First-principles data

- InBNSb (P3m1, trigonal), +1.5% biaxial strain in the (11-20) plane, other dimensions held: PBE density of states at the Fermi level 0.192 states/eV per atom, energy relative to the unstrained cell 5.221 meV/atom, mean in-plane stress, positive in tension 2.909 GPa
- Si3CSn2 (P3m1, trigonal), at 4 GPa: PBE calculated band gap 0.00 eV
- WPdSi (Pnma), +2% biaxial strain in the (001) plane: PET-MAD-S 1.6 (machine-learned potential) (remark: doubtful: it relaxed to a cell whose proportions differ from the given one's by over 8%) volume 14.8 Å³/atom
- CsCoMnF6 (Imma): PBE+U volume 16.5 Å³/atom
- HgCdSeTe (P3m1, trigonal): PET-OMat-S (machine-learned potential) shear modulus (Hill average) 13.86 GPa, Young's modulus (Hill average) 36.97 GPa, elastic constant C11 57.21 GPa, elastic constant C12 30.90 GPa, elastic constant C13 23.41 GPa, elastic constant C33 63.55 GPa
- GeBiSbTe4 (I-4m2, tetragonal): PBEsol volume 31.3 Å³/atom
- AgNi (P-6m2, hexagonal): PBEsol density 10.17 g/cm³, mean distance to the nearest neighbour 2.674 Å, lattice constant a 2.684 Å, lattice constant c 4.359 Å, mean distance from the Ni site to its 12 nearest neighbours 2.679 Å
- RuIr3Ni2Si3 (P3m1), -2% uniaxial strain along [0001]: PBEsol density of states within about 0.2 eV of the Fermi level 0.686 states/eV per atom, energy relative to the unstrained cell 2.898 meV/atom, uniaxial stress, positive in tension -3.045 GPa
- NaCl-type lithium hydride: PET-MAD-S 1.6 (machine-learned potential) volume 8.0 Å³/atom; vs experiment: volume 8.16 Å³/atom (diffraction)
- Ti2SiGe (Pmmm, orthorhombic): PBE (remark: doubtful: it includes the strain energy of another functional's geometry) formation energy -0.47 eV/atom
- AlTaScAs (Pmmn, orthorhombic): PBEsol density of states within about 0.2 eV of the Fermi level 0.391 states/eV per atom
- Ge2Zn2SeTe3 (P4/mmm, tetragonal): LDA (remark: doubtful) density of states within about 0.2 eV of the Fermi level 0.227 states/eV per atom
- W2NbV2C5 (R-3m, rhombohedral), at 10 GPa: MS2 volume 9.7 Å³/atom
- HgAu3MnBe3 (R3, rhombohedral): PET-OMat-S (machine-learned potential) volume 14.6 Å³/atom
- SnGeSi4 (P3m1, trigonal), +0.75% uniaxial strain along [1-100]: PBE (remark: without LO-TO splitting) highest zone-center phonon frequency 457 cm-1
- carbon dioxide (CO2) (P3221, trigonal), at 2.5 GPa: GLLB-SC calculated band gap 10.11 eV
- Rh2O3(II)-type indium(III) oxide, +1.5% biaxial strain in the (001) plane: PBE0@PBE calculated band gap 2.96 eV; vs experiment: unstrained In2O3 (cubic bixbyite, Ia-3): band gap 2.9 eV
- Cu5MgS6 (Cm, monoclinic): PBE density of states within about 0.4 eV of the Fermi level 0.756 states/eV per atom
- hexagonal nickel(II) sulfide, +2% biaxial strain in the (0001) plane, other dimensions held: RPBE density of states within about 0.2 eV of the Fermi level 0.760 states/eV per atom, mean Fermi velocity 3.289 10⁵ m/s, energy relative to the unstrained cell 10.40 meV/atom, mean in-plane stress, positive in tension 5.684 GPa
- Cd6SSe5 (P3m1, trigonal), +2.25% shear strain between [0001] and [11-20]: Stillinger-Weber (force field) energy relative to the unstrained cell 1.301 meV/atom, shear stress 0.680 GPa
- WN (P63/mmc): PBEsol (remark: doubtful: it includes the strain energy of another functional's geometry) formation energy -0.39 eV/atom; vs experiment: WN (phase not stated): formation enthalpy -24 kJ/mol, or -0.124 eV/atom
- SnZrSr2O6 (P4/mmm, tetragonal): PBE formation energy -2.71 eV/atom
- cubic potassium fluorosilicate (Fm-3m, cubic), +3% uniaxial strain along [111], other dimensions held: MACE-MPA-0 (machine-learned potential) energy relative to the unstrained cell 1.206 meV/atom, uniaxial stress, positive in tension 0.799 GPa
- M-yttrium tantalate: PBEsol formation energy -3.37 eV/atom; vs experiment: formation enthalpy -2067 kJ/mol (powder, 298 K, oxide melt solution calorimetry)
- Fe2Cr2C (P4/mmm, tetragonal): PBE (remark: doubtful) lattice constant a 3.681 Å, lattice constant c 3.835 Å, density 7.277 g/cm³, mean distance to the nearest neighbour 2.008 Å, shortest distance from Cr to its first shell of neighbours 1.917 Å, longest distance from Cr to its first shell of neighbours 2.658 Å
- TaAlAs2I2 (Pm, monoclinic), at 1 GPa: LDA calculated smallest direct gap 0.704 eV
- AlOs2Mo (Fm-3m, cubic), on the lattice of MoFe2Al: LDA (remark: without LO-TO splitting) highest zone-center phonon frequency 433 cm-1
- Fe4Er3Ge4 (Immm, orthorhombic): PBE lattice constant a 4.129 Å, lattice constant b 6.772 Å, lattice constant c 13.36 Å
- Zn5HgS5Te (P3m1, trigonal): PBE formation energy -0.59 eV/atom
- NbPBr (P-6m2, hexagonal): LDA density of states within about 0.4 eV of the Fermi level 0.694 states/eV per atom
- SnSiGeO6 (P1, triclinic), -3% biaxial strain in the (001) plane: rigid-ion Morse (force field) volume 15.3 Å³/atom
- Al6TaTi (Cmmm, orthorhombic), -1% biaxial strain in the (001) plane: PBE density of states within about 0.2 eV of the Fermi level 0.290 states/eV per atom